orthorhombic indium monoselenide (InSe) (space group #58) was studied in LDA (remark: doubtful: it relaxed to a cell whose proportions differ from the given one's by over 8%), where its calculated band gap Eg equals 0.1 eV. In experiments on InSe (hexagonal), the band gap is 1.32 eV (30 K). monoclinic Zr₃GeSi₂N₈ (space group #6) was studied in HSE06@PBE, where its calculated band gap Eg equals 3.4 eV. Within r2SCAN, a sheet of InGaSe2 (space group R3m) (1 layer) is found to have a calculated band gap Eg of 2.0 eV. Within PBEsol, cubic Ge₅C₃ (space group #215) is found to have a calculated band gap Eg of 0.0 eV. Mg3SSe2 (space group P3m1) was studied in PBEsol, where its calculated band gap Eg equals 2.6 eV. A two-dimensional crystal of monoclinic YCI (space group #12) (2-layer) was studied in PBEsol, where its calculated band gap Eg equals 0.0 eV. In the lab, bulk YCI (C2/m) shows a band gap of 0 eV (a metal, no gap). Within PBEsol, triclinic La₈O₄Se₇S (space group #1) is found to have a calculated band gap Eg of 2.0 eV. Within LDA, the monoclinic SnGeS₂ (010) surface (space group #8) (3.9 Å thick) is found to have a calculated band gap Eg of 1.0 eV. Within HSE06, cubic BaSrZrTiO₆ (space group #216) is found to have a calculated band gap Eg of 3.9 eV. cubic Al₃GaP₄ (space group #215) was studied in GW (G0W0@PBE), where its calculated band gap Eg equals 2.2 eV. The (110) surface of InN (space group F-43m) (8.8 Å film) was studied in revPBE+D3(BJ), where its calculated band gap Eg equals 0.5 eV. Experiment gives bulk InN (zincblende, F-43m) a band gap of 0.61 eV (direct). rhombohedral Sn₃PtSe₂S₆ (space group #166) was studied in r2SCAN, where its calculated band gap Eg equals 0.8 eV. Within r2SCAN, altaite (lead telluride) is found to have a calculated band gap Eg of 1.1 eV. Experimentally, it has a band gap of 0.3 eV (rock-salt). Within rVV10, monoclinic Mo₂S₃Se (space group #8) is found to have a calculated band gap Eg of 0.7 eV. Measurements on Mo2S3Se (alloy, P63/mmc) find an optical gap of 1.79 eV (1 layer, photoluminescence). the trigonal InBPSb (11-20) surface (space group #156) (5.9 Å thick) was studied in PBE, where its calculated band gap Eg equals 0.3 eV. the monoclinic hafnium oxide (001) surface (space group #14) (5.3 Å thick) was studied in HSE06@PBE, where its calculated band gap Eg equals 6.0 eV. Experiment gives bulk HfO2 (monoclinic, P21/c) a band gap of 5.8 eV. Within rev-vdW-DF2, rhombohedral GeSb₂Se₂Te₂ (space group #160) (remark: doubtful: the gap is so narrow that the bands may be crossed or inverted) is found to have a calculated band gap Eg of 0.1 eV. TiPtNiAl3 (space group Amm2) was studied in PBEsol, where its calculated band gap Eg equals 0.0 eV. The (10-10) surface of wurtzite SiGe (space group P63mc) (13.5 Å film, hydrogen-capped) was studied in HSE06@PBE, where its calculated band gap Eg equals 1.3 eV. Experimentally, Si0.5Ge0.5 (alloy, amorphous) has an optical gap of 1.45 eV (film, hydrogenated a-Si,Ge:H, about 50 at.% Ge, glow discharge, Tauc plot). Within r2SCAN, triclinic GaBAl₁₀N₁₂ (space group #1) is found to have a calculated band gap Eg of 4.2 eV. The (11-20) surface of Ga2NP (space group P3m1) (5.3 Å film) was studied in PBEsol, where its calculated band gap Eg equals 1.0 eV. monoclinic selenium (Se) (space group #5) was studied in LDA, where its calculated band gap Eg equals 0.3 eV. As measured, Se (P3121) has a band gap of 1.8 eV (298 K). Within PBE, InAlO3 (space group R32) is found to have a calculated band gap Eg of 2.3 eV. orthorhombic GaSbP₂ (space group #46) was studied in PBEsol, where its calculated band gap Eg equals 0.0 eV. Within PBE+D3(BJ), the monoclinic BiSb₃Se₂Te₄ (010) surface (space group #8) (4.2 Å thick) is found to have a calculated band gap Eg of 1.2 eV. the tetragonal Zr₂Zn (100) surface (space group #139) (4.9 Å thick) was studied in PBE, where its calculated band gap Eg equals 0.0 eV. Within HSE06, Zn2TeS (space group P-4m2) is found to have a calculated band gap Eg of 1.9 eV. When ZnS0.5Te0.5 (alloy) is measured, the band gap is 2.36 eV. Within LDA, a two-dimensional crystal of In₂GaSb₃Te₉ (remark: doubtful: the gap is so narrow that the bands may be crossed or inverted) is found to have a calculated band gap Eg of 0.1 eV. the FeSi-type ruthenium monosilicide (001) surface (7.1 Å thick) was studied in RPBE, where its calculated band gap Eg equals 0.0 eV. In experiments on bulk RuSi (P213), the band gap is 0.26 eV (electrical transport). Within HSE06@PBE, a two-dimensional crystal of monoclinic Sn₃Ge₅S₃Se₅ (space group #6) (1 layer thick) is found to have a calculated band gap Eg of 1.2 eV. rhombohedral InGaO₃ (space group #161) was studied in RPBE, where its calculated band gap Eg equals 1.9 eV. As measured, InGaO3 (β-Ga2O3 type, C2/m) has a band gap of 3.3 eV (approximate). A sheet of MoSSe (space group Cm) (4 layers) was studied in GLLB-SC, where its calculated band gap Eg equals 1.4 eV. Experimentally, MoSSe (P3m1) has an optical gap of 1.68 eV (film, 1 layer, photoluminescence).